First-principles data

Formula & Space group & Case & Functional & Result & measured \\
\hline
Nb2SbO6F & Imma & - & r2SCAN & cell volume per atom 14.1 Å³/atom & - \\
manganese orthoarsenate (Mn3(AsO4)2) & P21/c & - & r2SCAN+U & shear modulus 33 GPa; E-modulus 88 GPa & - \\
La4MgMo2O12 & P-1 & - & HSE06 & computed band gap 1.91 eV & - \\
Ba2S3 & C2/m & - & r2SCAN+rVV10 & compression modulus 45 GPa & - \\
CdInSbTe & Pmn21 & - & r2SCAN+rVV10 & E_f -0.34 eV/atom & - \\
Ba2N2Ni3 & Aea2 & - & r2SCAN & E_f -0.49 eV/atom & - \\
dicobalt germanide (Co2Ge) & Pnma & compare: mixture & LDA & LDA equilibrium volume 10.74 Å³/atom; LDA formation energy -0.248 eV/atom; maximum local magnetic moment (LDA) 0.29 μ_B & - \\
Fe3Al2Si3 & P-1 & (011) surface, no spin & r2SCAN & surface energy σ 2.11 J m-2 & - \\
BeHgSe2 & I-42d & - & r2SCAN+rVV10 & cell volume per atom 22.0 Å³/atom & - \\
K2SiTe4Zn & C2/c & - & r2SCAN & density 4.00 g/cc; ΔE vs. competing phases 7 meV/atom; cohesive energy 2.85 eV/atom & - \\
NiSnY & P-62m & - & r2SCAN & shear modulus 59 GPa; E-modulus 147 GPa & - \\
FeMnSi2 (0 1 1) surface & P21 & - & r2SCAN & surface energy σ 1.83 J m-2 & - \\
B4Mn3Mo3 & Amm2 & - & r2SCAN & shear modulus 184 GPa; E-modulus 443 GPa & - \\
BaCoF7Zn & P21/c & - & PBEsol+DMFT at 600 K, paramagnetic & maximum DMFT instantaneous local moment √⟨m_z²⟩ 3.82 μ_B; max. long-lived local moment m_z (DMFT, PM phase) 3.80 μ_B; PM-phase electronic gap within DMFT 3.89 eV & - \\
Bi4Hg3Sb2 & P-1 & - & r2SCAN+rVV10 & relative excess of the density of states just below the Fermi level over that just above -13.5 %; electronic density of states N(E) just above or just below E_F, whichever is smaller 0.26 per eV per atom & - \\
Au3Pd7 (3 1 0) surface & C2/m & - & r2SCAN & electron work function 5.15 eV & - \\
Ni3P4Sc2 & P-4m2 & - & r2SCAN & density 5.18 g/cc; ΔE vs. competing phases 11 meV/atom; cohesive energy 4.99 eV/atom; DOS at E_F 0.31 per eV per atom & - \\
Ag2BeS4Si & Pc & - & HSE06 & computed band gap 3.55 eV & - \\
BaLiSb & P63/mmc & - & r2SCAN & cell volume per atom 32.1 Å³/atom & volume 31.22 Å³/atom (293 K, diffraction) \\
GeIr & Pnma & - & r2SCAN & E_f -0.34 eV/atom & formation enthalpy -66.2 kJ/mol (by direct synthesis calorimetry) \\
Ca2PdSi & P21/m & - & r2SCAN & cell volume per atom 24.7 Å³/atom & - \\
AlB2-type MnB2 & P6/mmm & (11-22) surface & r2SCAN & electron work function 4.82 eV & MnB2 (P6/mmm): work function 4.14 eV (probably effective work function, thermionic emission) \\
N2SrZr & I41/amd & - & r2SCAN & E_f -1.35 eV/atom & - \\
SSeY2 (01-15) surface & R3m & - & r2SCAN & surface energy σ 0.86 J m-2 & - \\
Cu2Al2Te3S & C2 & - & r2SCAN+rVV10 & magnetic moment per atom 0.00 μB per atom & - \\
Zn4MnTe4Se & I-4 & (100) surface & r2SCAN & surface energy σ 0.40 J m-2 & - \\
Ca3Cr2LaO12Ti2 & P1 & - & r2SCAN & largest atomic magnetic moment 2.01 μ_B; μ_0M 0.00 T; min(E_non-FM) − E_FM -16 meV per magnetic atom & - \\
ThRu2 & Fd-3m & (100) surface & r2SCAN & surface energy σ 1.91 J m-2 & - \\
AsBeLi & P4/nmm & - & r2SCAN & density 3.48 g/cc; ΔE vs. competing phases -115 meV/atom; cohesive energy 3.33 eV/atom & density 3.41 g/cm³ (ZrSiS type, single crystal) \\
BaAg2GeTe4 & I222 & - & HSE06 & computed band gap 0.00 eV & - \\
scandium(III) iodide (ScI3) & R-3 & - & diffusion Monte Carlo on cohesion (with LDA's fixed nodes) & DMC atomization energy per atom 3.40 eV/atom & cohesive energy 3.23 eV per atom (heats of formation) \\
Sb8Se9S3 & P-1 & - & a photovoltaic cell's simulation (drift-diffusion, with HSE06's gap and AMSET on r2SCAN's bands) & monochromatic cell efficiency η at 405 nm 26.3 %; fill factor (FF) under a 405 nm laser 82 %; zero-bias spectral responsivity (SR) at a laser wavelength of 405 nm 327 mA/W; PV cell open circuit voltage under laser light (λ = 405 nm) 0.98 V & - \\